DFT results

## monoclinic Sr2Hf2Pb2As (Cc)
PET-OMAD-S (machine-learned potential) results
ΔEf: -0.4 eV per atom

## Bi3SbTe6 (Cm)
PET-OMAD-S+D3(BJ) (machine-learned potential) results
ΔEf: -0.2 eV per atom

## cubic TaOs2Al (Fm-3m)
DFT-PBEsol results
ΔEf: -0.5 eV per atom

## Co3NiAg4Cu8 (P3m1)
DFT (LDA) results
remark: doubtful: it includes the strain energy of another functional's geometry
ΔEf: 0.3 eV per atom

## monoclinic Sb4AsPS4 (Cm)
PET-MAD-S 1.6 (machine-learned potential) results
ΔEf: -0.2 eV per atom

## orthorhombic YScInN3 (Amm2)
DFT-PBE results
ΔEf: -1.0 eV per atom

## monoclinic AlInGa4N6 (Cm)
DFT (LDA) results
remark: doubtful: it includes the strain energy of another functional's geometry
ΔEf: -1.0 eV per atom

## MnP-type platinum monosilicide
DFT-PBEsol results
ΔEf: -0.7 eV per atom
experiment: formation enthalpy = -120 kJ/mol (298.15 K)

## hexagonal CsRbMg2Cl6 (P-6m2)
PET-OMAD-S (machine-learned potential) results
ΔEf: -2.0 eV per atom

## orthorhombic HfTiGe2Si2 (F222)
DFT-PBEsol results
remark: doubtful: it includes the strain energy of another functional's geometry
ΔEf: -0.5 eV per atom

## cubic LiLa3Ag4 (Im-3m)
PW91 results
ΔEf: -0.1 eV per atom

## monoclinic ordered Ga0.5Al1.5O3 (Pm)
DFT-PBE results
remark: doubtful: it includes the strain energy of another functional's geometry
ΔEf: -2.6 eV per atom